Q: What does DFT-r2SCAN give for Ba₂PbPuO₆ (Fm3̄m)?
A: The V/N is 16.4 Å3/atom.

Q: What does r2SCAN+rVV10 give for LiGaZrCl₆ (P3̄1c)?
A: The V/N is 25.5 Å3/atom.

Q: What does DFT-r2SCAN give for AcB2O4Br (P-1)?
A: The V/N is 15.0 Å3/atom.

Q: What does r2SCAN+U+rVV10 give for CsCrCl₃ (cesium chromium trichloride) (C2/c)?
A: The V/N is 27.4 Å3/atom.
In the lab, CsCrCl3 (P63mc) shows a volume of 28.38 Å³/atom (diffraction).